Simulation summary

Hg₄Cr₂As₃I₃ (Pm), -1.5% biaxial strain parallel to (100) | PBEsol | volume 29.7 Å³/atom
Zn₅Se₂Te₃ (R3m), -1% biaxial strain parallel to (101̄0) | Stillinger-Weber (force field) | volume 25.8 Å³/atom
alpha-CsSnI3 (Pm-3m), +0.8% uniaxial strain along [001] | PW91 | volume 50.2 Å³/atom; vs experimental value: unstrained CsSnI3 (Pnma): volume = 43.59 Å³/atom (300 K, diffraction)
B2 MgSc (Pm3̄m), uniaxially strained by -2% along [110] | PET-MAD-S 1.6 (machine-learned potential) | volume 23.1 Å³/atom